Calculations on In3AlB2P6 (space group No. 8) with GGA-PBE (remark: doubtful) yield a mean electron effective mass of 0.35 electron masses.

In experiments on unstrained SnSb (Fm-3m), the volume is 28.79 Å³/atom (diffraction). With GGA-PBE, we obtain for tin antimonide (SnSb) (space group No. 123) (+1.5% uniaxial strain parallel to [110]) a volume of 29.7 Å³ per atom.

Measurements on PbSnO3 (Fd-3m) find a volume of 15.39 Å³/atom (diffraction). Calculations on cubic perovskite PbSnO3 with r²SCAN yield a volume of 13.4 Å³ per atom.

With PET-OMat-S (machine-learned potential), we obtain for the Nb-Mo compound NbMo3 (space group No. 65) (-1% uniaxial strain parallel to [010]) a volume of 16.3 Å³ per atom.

With GGA-PBE, we obtain for Mn2PI (space group No. 8) (-3% [100] uniaxial strain, lateral dimensions fixed) a largest spin moment on one atom of 3.682 μB, an energy relative to the unstrained cell of 5.493 meV/atom and a uniaxial stress, positive in tension of -2.583 GPa.

Calculations on CuIn4GaS8 (space group F-43m) (+2% biaxial strain in the (111) plane) with GGA-PBE yield a density of states within about 0.4 eV of the Fermi level of 0.098 states/eV per atom, an energy relative to the unstrained cell of 6.481 meV/atom and a mean in-plane stress, positive in tension of 2.480 GPa.

Calculations on zirconium molybdenum nitride (ZrMoN2) (space group No. 164) with SevenNet-l3i5 (machine-learned potential) yield a shear modulus (Hill average) of 86.46 GPa, a Young's modulus (Hill average) of 238.6 GPa, an elastic constant C11 of 408.3 GPa, an elastic constant C12 of 236.4 GPa, an elastic constant C13 of 320.9 GPa and an elastic constant C33 of 486.9 GPa.

With PET-OMat-S (machine-learned potential), we obtain for Al3AsSb2 (space group No. 156) a bulk modulus of 53 GPa.

Calculations on Pt3Cu (space group Pmmm) (+1.2% uniaxial strain along [001]) with MEAM (force field) yield an energy relative to the unstrained cell of 0.841 meV/atom and a uniaxial stress, positive in tension of 1.520 GPa.

Calculations on C7Si5 (space group No. 156) with GFN1-xTB (tight binding) yield a volume of 10.4 Å³ per atom.

Calculations on ZrGeSi2O8 (space group No. 5) with rigid-ion Morse (force field) yield a volume of 16.1 Å³ per atom.

Calculations on Ni4SiGe3 (space group No. 6) (-2.4% biaxial (100) strain at constant perpendicular cell length) with r²SCAN yield a mean distance to the nearest neighbour of 2.287 Å, a shortest distance from Si to its first shell of neighbours of 2.240 Å and a longest distance from Si to its first shell of neighbours of 2.386 Å.

With GGA-PBEsol, we obtain for Al2AsSb (space group No. 156) an elastic constant C13 of 32.88 GPa, an elastic constant C33 of 120.8 GPa, an elastic constant C44 of 29.03 GPa, a Poisson's ratio (Hill average) of 0.270, a Vickers hardness (empirical estimate) of 4.999 GPa and a longitudinal speed of sound in a polycrystal of 5.117 km/s.

With PET-OMat-S (machine-learned potential), we obtain for Cu2Cd (space group P63/mmc) (-2% uniaxial strain along [11-20]) an energy relative to the unstrained cell of 1.501 meV/atom and a uniaxial stress, positive in tension of -1.684 GPa.

With GGA-PBEsol, we obtain for La2CoTiO6 (space group Fm-3m) (remark: not the ground state) a theoretical band gap of 0.00 eV.

Calculations on tungsten titanium molybdenum telluride (WTiMo2Te8) (space group No. 25) with rVV10 yield a density of states within about 0.4 eV of the Fermi level of 0.450 states/eV per atom.

Calculations on indium gallium selenide (InGaSe2) (space group No. 156) ((0001) biaxial strain, ε = +1.5%) with optB88-vdW yield a theoretical band gap of 0.25 eV.

With r2SCAN+D4, we obtain for In2PAs (space group No. 156) (remark: without LO-TO splitting) a highest zone-center phonon frequency of 331 cm⁻¹.

With PBE+D3(BJ), we obtain for Pt4S3Se5 (space group No. 156) a lattice constant a of 3.700 Å, a lattice constant c of 18.95 Å, a density of 9.396 g/cm³, a mean distance to the nearest neighbour of 2.470 Å, a shortest distance from S to its first shell of neighbours of 2.434 Å and a longest distance from S to its first shell of neighbours of 2.436 Å.

Calculations on the Li-Ni-Ga compound LiNiGa2 (space group No. 225) with MACE-MPA-0 (machine-learned potential) (remark: without LO-TO splitting) yield a highest zone-center phonon frequency of 382 cm⁻¹.

As measured, In0.5Ga0.5N (alloy, wurtzite, P63mc) has a band gap of 1.75 eV (film, 295 K, optical absorption). Calculations on indium gallium nitride (InGaN2) (space group No. 156) with PBE0@PBE yield a theoretical smallest direct gap of 1.722 eV.

With GFN1-xTB (tight binding), we obtain for Al4P3Sb (space group No. 38) a volume of 22.1 Å³ per atom.

When GaP0.5As0.5 (alloy, F-43m) is measured, the smallest direct gap is 2.04 eV (polycrystal, 1e+17 carriers per cm³, 300 K, electroreflectance). With HSE06@PBE, we obtain for Ga2PAs (space group Cm) a theoretical smallest direct gap of 1.974 eV.

With r²SCAN, we obtain for thallium iron oxide (TlFeO3) (space group No. 167) a density of states within about 0.4 eV of the Fermi level of 0.154 states/eV per atom, a spin polarisation near the Fermi level of -7.32 % and a largest spin moment on one atom of 4.170 μB.

With GGA-PBEsol, we obtain for the Ag-Cu-Sn compound Ag5CuSn2 (space group No. 6) (+0.5% uniaxial strain parallel to [100]) a longest distance from Sn to its first shell of neighbours of 3.009 Å and a mean transverse strain of -0.186 %.

Calculations on AlBNP (space group P-6m2) with PBE+D3(BJ) yield a volume of 14.0 Å³ per atom.

With GGA-PBE, we obtain for iridium nickel silicide (IrNiSi4) (space group No. 166) a density of states within about 0.2 eV of the Fermi level of 0.227 states/eV per atom.

Calculations on strontium palladium arsenide (SrPd2As2) (space group No. 123) with PET-OMat-S (machine-learned potential) yield a formation energy of -0.74 eV per atom.

Calculations on VSnTe4 (space group P2/m) (+2.25% shear strain between [100] and [010]) with DFT-LDA yield a net magnetic moment of 0.00 μB per atom.

Calculations on MnCd (space group Pm-3m) with PET-OMat-S (machine-learned potential) yield a formation energy of 0.28 eV per atom.

With r²SCAN, we obtain for Ge5C3 (space group No. 156) (under 4 GPa pressure) a volume of 15.0 Å³ per atom.

With r²SCAN, we obtain for Zn2PI (space group P3m1) a theoretical band gap of 1.25 eV.